Benchmark for C4H12Cl2PdS2 (P21/c)

Volume
- calculated, r2SCAN+rVV10: 11.15 Å³/atom
- experiment: 11.42 Å³/atom (98 K, diffraction)